hexagonal elpasolite Cs2NaFeF6: theory against experiment

### Volume
| source | value | notes |
|---|---|---|
| PBE | 18.27 Å³/atom | calculated |
| experiment | 17.39 Å³/atom | diffraction |
| experiment | 17.28 Å³/atom | diffraction |